α-NiS [P6_3/mmc], under +2.4% shear between [11-20] and [1-100]
functional: DFT (PBE)
N(E) within ~0.2 eV of EF: 0.660 states/eV per atom
mean Fermi speed: 3.282 10⁵ m/s
strain energy: 0.413 meV per atom
τ: 0.461 GPa

TiMoRu2 [P4/mmm]
functional: DFT (PBE)
remark: without LO-TO splitting
maximum zone-center phonon frequency (no LO-TO splitting): 275 cm⁻¹

rutile TiO2, same cell size and shape as MoO2
functional: DFT (PBE)
Voigt–Reuss–Hill shear modulus: 90.68 GPa
Hill Young's modulus EH: 224.3 GPa
single-crystal elastic constant C11: 203.4 GPa
single-crystal elastic constant C12: 91.35 GPa
single-crystal elastic constant C13: 108.3 GPa
experiment: unstrained TiO2 (P42/mnm): shear modulus = 111.6 GPa (Hill average of measured elastic constants); unstrained TiO2 (rutile, P42/mnm): Young's modulus = 290 GPa, C11 = 270 GPa (single crystal), C12 = 176 GPa (single crystal, 293 K), C13 = 150 GPa

LaLuGeI2, 2D sheet, biaxial strain ε∥ = -1.2%
functional: DFT (PBEsol)
strain energy: 2.459 meV per atom
average in-plane stress σ2D (+ tensile, − compressive): -1.023 N/m

SnGeO4 [I-4m2], ε_[001] = +1.2%, uniaxial
functional: rigid-ion Morse (force field)
remark: without LO-TO splitting
maximum zone-center phonon frequency (no LO-TO splitting): 840 cm⁻¹

AlVO4 [I-4m2], +1% biaxial strain in the (100) plane
functional: DFT (PBE)
atomic volume: 10.6 Å3/atom

W3MoO12 [Pmm2]
functional: MACE-MPA-0 (machine-learned potential)
atomic volume: 14.5 Å3/atom

Li3Fe3PdO8 [R-3m], ε_biax = +1.6% in the (0001) plane
functional: MACE-MPA-0 (machine-learned potential)
strain energy: 5.086 meV per atom
average in-plane stress (tensile positive): 4.804 GPa

ZrMn6Al3As3 [P-6m2], ε_biax = +1.5% in the (0001) plane
functional: DFT (PBEsol)
atomic volume: 14.1 Å3/atom

hcp Al [P6_3/mmc], ε_biax = +0.5% in the (0001) plane
functional: DFT (PBEsol)
cell parameter a: 2.841 Å
unit cell dimension c: 4.710 Å
density: 2.721 g/cm3
mean nearest-neighbour (NN) spacing: 2.841 Å
smallest first-neighbour distance of aluminum: 2.841 Å
longest Al–neighbour distance in the first coordination sphere: 2.870 Å
experiment: unstrained Al (Fm-3m): density = 2.71 g/cm³ (rolled)

InGa2AlO6 [R3]
functional: DFT (PBE)
cell parameter a: 5.123 Å
unit cell dimension c: 13.77 Å
density: 6.004 g/cm3
mean nearest-neighbour (NN) spacing: 1.951 Å
smallest first-neighbour distance of aluminum: 1.889 Å
longest Al–neighbour distance in the first coordination sphere: 2.012 Å

Al2TaNbO8 [Cm]
functional: DFT (PBEsol)
smallest first-neighbour distance of tantalum: 1.809 Å
longest Ta–neighbour distance in the first coordination sphere: 2.264 Å

cotunnite-type CaH2 [Pnma], -2.4% (010) biaxial strain, out-of-plane dimension fixed
functional: HSE06@PBE
computed energy band gap: 4.13 eV

Ga2AlAs3 [Imm2]
functional: DFT (PBE)
Voigt–Reuss–Hill shear modulus: 40.47 GPa
Hill Young's modulus EH: 100.0 GPa

W2Mo2SeTe7 [Pm]
functional: r2SCAN+rVV10
cell parameter a: 6.228 Å
lattice constant b: 3.472 Å
unit cell dimension c: 14.17 Å
density: 8.306 g/cm3
mean nearest-neighbour (NN) spacing: 2.715 Å
angle β between the conventional lattice vectors a and c: 91.21 deg

TiSi [Cmmm], +2% (001) biaxial strain, out-of-plane dimension fixed
functional: DFT (PBE)
mean nearest-neighbour (NN) spacing: 2.665 Å
smallest first-neighbour distance of titanium: 2.665 Å
longest Ti–neighbour distance in the first coordination sphere: 2.861 Å

HfSiO4 [Ima2], at a pressure of 3 GPa
functional: DFT (PBE)
electron effective mass: 0.65 m_0

GeTiO4 [P312]
functional: rigid-ion Morse (force field)
remark: doubtful
atomic volume: 22.0 Å3/atom

Co2HgCd [Fm-3m]
functional: DFT (PBE)
remark: not the ground state
atomic volume: 15.6 Å3/atom

orthorhombic SiSe2, ε_biax = +1.5% in the (001) plane
functional: CHGNet 0.3.0+D3(BJ) (machine-learned potential)
frequency of the lowest Γ-point optical mode (negative values denote imaginary frequencies): 45.21 cm⁻¹

Au3CuSn4 [P-3m1]
functional: revPBE
atomic volume: 23.6 Å3/atom

Ge2SiN4 [P2_1/m], ε_[001] = +3%, uniaxial
functional: DFT (PBE)
remark: doubtful
hole eff. mass (directional harmonic avg.): 1.619 m_0
strain energy: 7.780 meV per atom

LaLuY2O6 [Pm], -1% uniaxial strain along [010]
functional: r2SCAN meta-GGA
computed smallest direct gap: 4.442 eV

Mg10Al3Sn [Cm]
functional: PET-MAD-S 1.6 (machine-learned potential)
atomic volume: 21.6 Å3/atom

Cs2Cd2Cl3I3 [P-4m2]
functional: PET-OMat-S (machine-learned potential)
formation enthalpy: -1.32 eV atom⁻¹

InGaAlN3 [Cm]
functional: DFT (PBE)
electron effective mass: 0.13 m_0

MgLu2C2 [P-3m1]
functional: revPBE
N(E) within ~0.2 eV of EF: 0.048 states/eV per atom

Cd5Be3Te8 [Cm]
functional: DFT (PBE)
density: 5.463 g/cm3
mean nearest-neighbour (NN) spacing: 2.613 Å
cell parameter a: 29.02 Å
lattice constant b: 4.386 Å
unit cell dimension c: 7.730 Å
angle β between the conventional lattice vectors a and c: 95.93 deg

CdZnO2 [P-4m2]
functional: DFT (PBE)
formation enthalpy: -1.19 eV atom⁻¹

TiC [P6_3/mmc]
functional: WC
atomic volume: 11.9 Å3/atom
experiment: TiC (Fm-3m): volume = 10.13 Å³/atom (diffraction)

NbS2, sheet
functional: DFT (PBE)
N(E) within ~0.2 eV of EF: 0.634 states/eV per atom

SnSi3 [P3m1], ε_[1-100] = +3.6%, uniaxial
functional: DFT-LDA
frequency of the lowest Γ-point optical mode (negative values denote imaginary frequencies): 70.50 cm⁻¹